DFT results

S1 Se1 Te4 Zn6 (I222, No. 23), -2.4% biaxial strain in (010), no Poisson relaxation / RS-DDH / calculated lowest direct bandgap: 1.193 eV
O4 W1 Zr1 (Pc, No. 7) / HSE06 (remark: doubtful) / calculated lowest direct bandgap: 0.460 eV
Al3 As2 Ga3 P4 (P3m1, No. 156) / HSE06 / calculated lowest direct bandgap: 2.459 eV
Bi1 Lu1 O4 (C2/c, No. 15) / WC / calculated lowest direct bandgap: 0.694 eV
GaAl2As2Sb (Cm) / evGW0@r²SCAN / calculated lowest direct bandgap: 1.982 eV
Be4 Hg1 Se2 Te3 (R3m, No. 160) / HISS / calculated lowest direct bandgap: 1.295 eV / direction-averaged hole mass m$_{h}$ (harmonic mean): 0.360 mₑ
Pb5HgSe3Te3 (P3m1) / HSE06 / calculated lowest direct bandgap: 1.035 eV
Al3 In1 N4 (P3m1, No. 156), under 8 GPa pressure / GW (G0W0@r²SCAN) / calculated lowest direct bandgap: 2.976 eV
B1 Br1 Cd2 Cl1 O3 Rb1 (R3, No. 146) / HSE06 / calculated lowest direct bandgap: 4.718 eV
O7 Si2 Sn1 Zr1 (C2, No. 5) / AM05 / calculated lowest direct bandgap: 3.227 eV
Al2 B3 N5 (Imm2, No. 44) / r²SCANh / calculated lowest direct bandgap: 4.577 eV
Se (C2/m) / LDA / calculated lowest direct bandgap: 0.599 eV [experiment: Se (P3221): smallest direct gap = 1.95 eV (at an unstated temperature)]